Calculations on the (001) facet of BiInS3 (bismuth indium sulfide) (Pnma) (13.0 Å slab) with DFT-HSE06 yield a calculated E_gap of 2.56 eV. As measured, BiInS3 (Pnma) has a band gap of 1.3 eV (film, 500 nm, optical absorption).